Computed values

r2SCAN+rVV10 predicts that α-GeSe has an atomic volume of 23.7 Å3/atom. When it is measured, the volume is 22.91 Å³/atom (diffraction). Boltzmann equation in the hybrid HSE06, with Sc's mass set to 69.7 predicts that GaScO3 (C2/m) (temperature: 300, mass of: Sc, mass: 69.7) has a relative coherence contribution to the lattice thermal conductivity at 300 K (BTE, HSE06, mass of one element modified) of 1.22 %, a four-phonon scattering fraction for heat-carrying phonons at 300 K (BTE, HSE06, one element's mass changed) of 3.7 %, a phonon mean free path at 50% cumulative lattice thermal conductivity at 300 K (BTE, HSE06, one element's mass changed) of 80.4 nm, an a-axis lattice thermal conductivity at 300 K (BTE, HSE06, atomic mass of one element modified) of 15.18 W/m-K, a b-axis lattice thermal conductivity κ_lat at 300 K with mass substitution on one element (HSE06, phonon BTE) of 31.74 W/m-K and a c-axis κL at 300 K (HSE06, phonon BTE, one element's mass modified) of 18.11 W/m-K. r2SCAN meta-GGA predicts that Mn4NiMgSr2O12 (C2/m) (remark: the magnetic order is undecided) has a magnetic moment per atom of 0.10 μB per atom. HSE06 hybrid DFT predicts that Al2BeGeAs4 (I-42m) has a theoretical bandgap energy of 1.48 eV. r2SCANh gives Ti7La4Pb4O24 (R3) an atomic volume of 12.6 Å3/atom. r2SCAN+rVV10 predicts that SnTe (P6_3mc) has a theoretical density of 6.24 g/cm³, a decomposition energy (negative if stable) of 29 meV atom⁻¹ and an atomisation energy per atom of 3.24 eV per atom. Measurements on SnTe (Fm-3m) find a density of 6.48 g/cm³ and a cohesive energy of 568 kJ/mol, or 2.94 eV per atom (heats of formation). HSE06 hybrid DFT gives GeAs (Pbam) a theoretical minimum direct energy gap of 1.64 eV, a theoretical density of 4.48 g/cm³ and a decomposition energy (negative if stable) of -15 meV atom⁻¹. Measurements on GeAs (monoclinic layered, C2/m) find a band gap of 0.8 eV (single crystal, 77 K, scanning tunnelling spectroscopy). Measurements on GeAs (tetragonal high-pressure phase (distorted NaCl), quenched, I4mm) find a density of 6.1 g/cm³ (X-ray density). r2SCAN meta-GGA predicts that ScNa4As (P4/nmm) has an atomic volume of 31.9 Å3/atom.